Calculated properties

| Formula | Space group | System | Method | Volume per atom [Å³/atom] | expt. |
|---|---|---|---|---|---|
| rhombohedral LiZr$_{2}$PTe$_{2}$ | R-3m, no. 166 | - | r²SCAN | 22.6 | - |
| tetragonal Li$_{2}$PbGeS$_{4}$ | P4$_{1}$22, no. 91 | - | r²SCAN | 19.3 | - |
| monoclinic Ag$_{4}$IBr$_{4}$Cl | Cm, no. 8 | - | r²SCAN+rVV10 | 26.0 | - |
| rhombohedral Ta$_{6}$NbAl | R-3m, no. 166 | - | r²SCAN | 17.7 | - |
| MgSc3Hf4N8 | R-3m | - | r²SCAN | 11.4 | - |
| tetragonal MoSiAs$_{2}$ | I-42d, no. 122 | - | r²SCAN | 22.2 | - |
| Na4TiSe4 | Pnma | - | r²SCAN+rVV10 | 25.2 | Na4TiSe4 (C2/c): volume = 25.60 Å³/atom (diffraction) |
| triclinic LiNbSi$_{2}$O$_{7}$·3H$_{2}$O | P1, no. 1 | - | r²SCAN | 9.5 | - |
| rhombohedral K$_{2}$NaCu$_{3}$As$_{2}$ | R-3m, no. 166 | - | r²SCAN | 23.5 | - |
| orthorhombic LiCoAs | Pnma, no. 62 | - | r²SCAN | 13.5 | - |
| orthorhombic NaCuO | Cmme, no. 67 | - | HSE | 13.8 | NaCuO (I4/m): volume = 15.31 Å³/atom (diffraction) |
| Cs8Ta7SbF48 | R-3 | - | r²SCAN | 18.1 | - |
| LaAu3In4 | P4/mmm | - | r²SCAN | 23.8 | - |
| trigonal Rb$_{2}$CuRhBr$_{6}$ | P-3m1, no. 164 | - | r²SCAN+rVV10 | 28.1 | - |
| gamma-CuI | F-43m | - | HSE | 28.3 | volume = 29.08 Å³/atom (diffraction) |
| rhombohedral Hf$_{2}$SnN$_{3}$ | R-3m, no. 166 | - | r²SCAN+rVV10 | 14.3 | - |
| rhombohedral Pd$_{3}$InPbSe$_{2}$ | R-3m, no. 166 | - | r²SCAN | 20.9 | - |
| Cs4MgBr6 | P4/mnc | - | r²SCAN | 42.2 | - |
| cubic Lu$_{3}$RuH$_{8}$ | Pm-3m, no. 221 | - | GGA-PBE | 9.5 | - |
| monoclinic Cs$_{2}$Te$_{2}$S | Cc, no. 9 | - | r²SCAN+rVV10 | 40.3 | - |
| orthorhombic RbCaLu(CN$_{2}$)F$_{4}$ | Pnma, no. 62 | - | r²SCAN | 17.3 | - |
| trigonal La$_{2}$Br | P-3m1, no. 164 | - | r²SCAN+rVV10 | 36.7 | - |
| rhombohedral Hg$_{2}$InNbF$_{6}$ | R3, no. 146 | - | r²SCAN | 19.8 | - |
| 6H-BaTiO$_{3}$ | - | no spin | r²SCAN+rVV10 | 13.1 | BaTiO3 (P63/mmc): volume = 13.21 Å³/atom (296 K, diffraction) |